First-principles data

Pd$_{7}$Au$_{2}$ (C2/m) / EAM (force field) / elastic Debye temperature: 235.8 K
Cd$_{2}$SnO$_{4}$ (cadmium stannate) (C2/m), (010) slab, 8.2 Å film / DFT-HSE06 / ionization energy: 6.54 eV
BaIrRhB$_{2}$ (I$\bar{4}$m2) / DFT-PBEsol / elastic constant C33: 129.8 GPa / elastic constant C44: 30.67 GPa / Poisson's ratio (Hill average): 0.254 / longitudinal speed of sound in a polycrystal: 4.580 km/s / transverse speed of sound in a polycrystal: 2.631 km/s / elastic Debye temperature: 337.6 K
Nb3V3Mo6Si4 (P1) / DFT-PBEsol / density of states within about 0.4 eV of the Fermi level: 0.491 states/eV per atom / energy of mixing from V3Mo3Si2 and Nb3Mo3Si2 in the R32 structure: 23.38 meV/atom
ordered CdSe$_{0.25}$S$_{0.5}$Te$_{0.25}$ (Cm) / DFT-r2SCAN / mean distance from Se to its 4 nearest neighbours: 2.666 Å / mean distance from S to its 4 nearest neighbours: 2.580 Å
La3TiBi5 (P63/mcm) / DFT-r2SCAN / lattice constant a: 9.832 Å / lattice constant c: 6.474 Å / density: 9.250 g/cm³ / mean distance to the nearest neighbour: 3.121 Å / mean distance from Ti to its 8 nearest neighbours: 3.012 Å; vs measured: a = 9.699, c = 6.464 Å (293 K, X-ray powder diffraction)
BaZnCO$_{3}$F$_{2}$ (P6$_{3}$/m), B incorporated on the C sublattice, 25% B / AM05 / net spin moment of the cell: 0.997 μB / largest spin moment on one atom: 0.269 μB
Na2PbI4 (Cmmm) / PET-OMat-S (machine-learned potential) / bulk modulus: 9 GPa